Calculations on the (100) surface of SnGeO4 [Pmn21, #31] (7.7 Å thick film) with DFT (PBE) yield an EA of 6.08 eV.
With rev-vdW-DF2, we obtain for a nanosheet of WMoTe4 [Pmmn, #59] (thickness 1 layer) an EA of 3.89 eV.
With DFT (r2SCAN), we obtain for the (11-20) surface of SrGaAl2As [P3m1, #156] (8.5 Å thick film) an EA of 3.20 eV.
Calculations on a nanosheet of MoSeTe with DFT (PBEsol) (remark: doubtful) yield an EA of 3.83 eV.
With MS2, we obtain for the (100) surface of KLiZnS2 [I-4m2] (3.9 Å film) an EA of 1.89 eV.
Calculations on the (001) surface of monoclinic InGaO3 (11.8 Å thick film) with DFT (PBE) yield an EA of 5.97 eV.
Calculations on Ta substituting for Mo in a sheet of MoO3 (25% Ta) with DFT (PBE) (remark: doubtful) yield an EA of 8.01 eV.
With rev-vdW-DF2, we obtain for a nanosheet of orthorhombic tin selenide [Pnma, #62] (thickness 1 layer) (remark: doubtful: the k-points may have missed a band edge, or a crossing of bands) an EA of 3.50 eV. When SnSe (orthorhombic (GeS-type, Pnma)) is measured, the electron affinity is 4.03 eV ((100) face, photoemission plus optical absorption).
Calculations on the (11-20) surface of InAlPSb [R3m, #160] (8.4 Å thick film) with DFT (PBEsol) yield an EA of 3.95 eV.
With HSE06@PBE, we obtain for a sheet of PbSnI4 [P2/m] (3 layers) an EA of 3.60 eV.
With PBEsol+D3(BJ)-ATM, we obtain for a nanosheet of WSSe [R3m, #160] (2 layers thick) (remark: doubtful) an EA of 3.33 eV.
Calculations on the (010) surface of TiO2 (titanium dioxide) [Pnma, #62] (7.5 Å thick film) with DFT (r2SCAN) yield an EA of 4.36 eV. As measured, TiO2 (phase not stated) has an electron affinity of 4.2 eV (approximate, solar cell photoanode).
With RPBE, we obtain for the (110) surface of rock-salt lithium chloride [Fm-3m, #225] (3.6 Å thick film) an EA of 1.75 eV.
Calculations on the (11-20) surface of rhombohedral germanium telluride (16.9 Å thick film) with DFT (PBEsol) yield an EA of 4.02 eV. Experimentally, GeTe (R3m) has an electron affinity of 4.2 eV (2e+20 carriers per cm³, from Al-Al2O3-GeTe junction, tunnelling).
Calculations on the (100) surface of SiGe [Pmma, #51] (H-terminated 4.0 Å slab) with HSE06@PBE yield an EA of 2.59 eV.
Calculations on the (11-20) surface of B2AsSb [P3m1, #156] (7.1 Å thick film) with DFT (PBEsol) yield an EA of 4.28 eV.
With DFT (PBE), we obtain for the (100) surface of HInO2 [Pmn21] (9.9 Å film) an EA of 4.72 eV.
With DFT (PBE), we obtain for a nanosheet of MoTe4Br an EA of 4.02 eV.
Calculations on a (001)-cut slab of SnO2 (tin dioxide) (about 8 Å thick, with selenium in place of the outermost oxygen) with DFT (PBEsol) yield an EA of 5.31 eV.
With DFT (r2SCAN), we obtain for a sheet of 2H-WTe2 [P63/mmc] (2 layers) an EA of 3.62 eV.
Calculations on a sheet of In6TeS2Se3 with DFT (PBE) (remark: doubtful) yield an EA of 4.39 eV.
With DFT (LDA), we obtain for a nanosheet of ZrSn3S8 [P2/m, #10] (2 layers thick) an EA of 6.20 eV.
Calculations on the (11-20) surface of delafossite CuInO2 [R-3m] (8.4 Å film) with hybrid DFT (HSE06) yield an EA of 3.86 eV.
Calculations on the (11-20) surface of PbSnSe2 [R-3m, #166] (8.5 Å thick film) with DFT (PBE) yield an EA of 3.68 eV.
Calculations on a sheet of BN [Fmm2] (3 layers) with rev-vdW-DF2 yield an EA of 2.08 eV. Experimentally, BN (cubic, F-43m) has an electron affinity of -0.3 eV.
With revTPSS, we obtain for the (010) surface of gamma-yttrium disilicate (16.2 Å thick film) an EA of 1.94 eV.
Calculations on the (110) surface of zinc-blende ZnS (9.5 Å thick film) with DFT (r2SCAN) yield an EA of 3.34 eV. When the (110) surface of ZnS (F-43m) is measured, the electron affinity is 3.8 eV ((110) face, photoemission ionisation energy minus band gap).
With DFT (LDA), we obtain for a nanosheet of Pt4Se3S3Te2 (remark: doubtful) an EA of 4.95 eV.
With DFT (PBEsol), we obtain for the (010) surface of Ga4AlAs4Sb [Cm, #8] (8.1 Å thick film) an EA of 4.08 eV.
Calculations on the (010) surface of β-gallium(III) selenide (11.7 Å thick film) with DFT (PBEsol) yield an EA of 4.13 eV.
With PBE+D4, we obtain for a nanosheet of Bi2Te2Se [R-3m, #166] (thickness 1 layer) an EA of 4.33 eV.
Calculations on the (010) surface of HfZrO4 (HZO) [Pmmn, #59] (5.4 Å thick film) with DFT (PBE) yield an EA of 2.29 eV.